According to SevenNet-0 (machine-learned potential), Co4NiSi10 (R-3m) (remark: without LO-TO splitting) has a top zone-centre optical mode of 389 cm-1.
At the rigid-ion Morse (force field) level, Ca2TiSnO6 (calcium titanium tin oxide) (P4/mmm) (remark: without LO-TO splitting) shows a top zone-centre optical mode of 861 cm-1.
At the PET-OMAD-S (machine-learned potential) level, SnSi5 (tin silicide) (P3m1) (remark: without LO-TO splitting) shows a top zone-centre optical mode of 474 cm-1.
According to PET-MAD-S 1.6 (machine-learned potential), B11 TiAg (P4/nmm) (remark: without LO-TO splitting) has a top zone-centre optical mode of 309 cm-1.
According to PET-OMat-S (machine-learned potential), PtCoNi2Si4 (platinum cobalt nickel silicide) (Pm) (remark: without LO-TO splitting) has a top zone-centre optical mode of 433 cm-1.
Experimentally, unstrained GaSb (zinc blende, F-43m) has a highest zone-centre phonon of 225.6 cm⁻¹ (Raman scattering). At the PBE level, gallium antimonide (GaSb) (+1% (001) biaxial strain) (remark: without LO-TO splitting) shows a top zone-centre optical mode of 211 cm-1.
At the MACE-MPA-0 (machine-learned potential) level, L12 MgAg3 (+1% (001) biaxial strain) (remark: without LO-TO splitting) shows a top zone-centre optical mode of 195 cm-1.
According to PET-OMat-S (machine-learned potential), W7Co intermetallic (Im-3m) (remark: without LO-TO splitting) has a top zone-centre optical mode of 221 cm-1.
According to PBEsol, RbK3Se2 (rubidium potassium selenide) (P6/mmm) (remark: without LO-TO splitting) has a top zone-centre optical mode of 167 cm-1.
According to PET-OMAD-S+D3(BJ) (machine-learned potential), Cd5Hg2SeTe6 (Imm2) (remark: without LO-TO splitting) has a top zone-centre optical mode of 189 cm-1.
Measurements on unstrained BN (hexagonal, P63/mmc) find a highest zone-centre phonon of 1370 cm⁻¹ (Lorentz oscillator parameters from literature infrared data). At the vdW-DF-cx level, boron nitride (BN) (P-6m2) ([1-100], [0001] shear strain component = +0.75%) (remark: doubtful: differences from other cells or methods may come from unequal k-meshes, smearings or other settings; without LO-TO splitting) shows a top zone-centre optical mode of 1392 cm-1.
At the PBE level, Al4PN3 (P-43m) (remark: without LO-TO splitting) shows a top zone-centre optical mode of 578 cm-1.
At the MACE-MPA-0 (machine-learned potential) level, Ba2H3NSe6 (P-62m) (remark: without LO-TO splitting) shows a top zone-centre optical mode of 2146 cm-1.
At the MACE-MPA-0+D3(BJ) (machine-learned potential) level, LaPb2NbO6 (lanthanum lead niobium oxide) (Amm2) (remark: without LO-TO splitting) shows a top zone-centre optical mode of 782 cm-1.
According to PET-OMat-S (machine-learned potential), CaMgH4 (calcium magnesium hydride) (P21/m) (-2.25% (010) biaxial strain, out-of-plane dimension fixed) (remark: without LO-TO splitting) has a top zone-centre optical mode of 1408 cm-1.
According to PBE+D3(BJ), CdZnO2 (P3m1) (+2.4% biaxial strain in the (0001) plane) (remark: without LO-TO splitting) has a top zone-centre optical mode of 506 cm-1.
According to PET-OMat-S (machine-learned potential), Ru2GeSi (P4/mmm) (remark: without LO-TO splitting) has a top zone-centre optical mode of 399 cm-1.
According to SevenNet-l3i5 (machine-learned potential), CaIn2Al2 intermetallic (Imm2) (remark: without LO-TO splitting) has a top zone-centre optical mode of 291 cm-1.
According to LDA, InAlN2 (indium aluminum nitride) (P-6m2) (remark: without LO-TO splitting) has a top zone-centre optical mode of 687 cm-1.
According to PBE, rocksalt hafnium mononitride (remark: without LO-TO splitting) has a top zone-centre optical mode of 487 cm-1.
According to PBEsol, SnSiC2 (P-4m2) (remark: without LO-TO splitting) has a top zone-centre optical mode of 706 cm-1.
Measurements on IrO2 (P42/mnm) find a highest zone-centre phonon of 752 cm⁻¹ (rutile, Raman scattering). According to PBEsol, rutile iridium dioxide (remark: without LO-TO splitting) has a top zone-centre optical mode of 750 cm-1.
According to SevenNet-l3i5 (machine-learned potential), InAl3O6 (Cm) (remark: without LO-TO splitting) has a top zone-centre optical mode of 842 cm-1.
Experiment gives InS (Pnnm) a highest zone-centre phonon of 317.6 cm⁻¹ (single crystal, 300 K, Raman scattering). At the r²SCAN+D3(BJ) level, indium monosulfide (InS) (R3m) (remark: without LO-TO splitting) shows a top zone-centre optical mode of 296 cm-1.
According to r2SCAN, CdPbS2 (cadmium lead sulfide) (P-4m2) (remark: without LO-TO splitting) has a top zone-centre optical mode of 262 cm-1.
At the PBEsol level, NiSn intermetallic (Pnma) (remark: without LO-TO splitting) shows a top zone-centre optical mode of 221 cm-1.
According to SevenNet-l3i5+D3(BJ) (machine-learned potential), In2PAs (P-4m2) (+2% uniaxial strain along [001]) (remark: without LO-TO splitting) has a top zone-centre optical mode of 319 cm-1.
According to PET-OMAD-S (machine-learned potential), Zn3GaN (zinc gallium nitride) (Pm-3m) (remark: without LO-TO splitting) has a top zone-centre optical mode of 397 cm-1.
At the r2SCAN level, AuScZn2 intermetallic (Fm-3m) (using the AuAgZn2 cell parameters) (remark: without LO-TO splitting) shows a top zone-centre optical mode of 264 cm-1.
At the PET-OMat-S+D3(BJ) (machine-learned potential) level, WMo3S5Se3 (Pm) ([010], [001] shear strain component = +2.25%) (remark: without LO-TO splitting) shows a top zone-centre optical mode of 445 cm-1.
At the SevenNet-l3i5 (machine-learned potential) level, Mn6AuGaC2 (P4/mmm) (remark: without LO-TO splitting) shows a top zone-centre optical mode of 806 cm-1.
According to PBEsol, AlB2N3 (P3m1) (remark: without LO-TO splitting) has a top zone-centre optical mode of 1221 cm-1.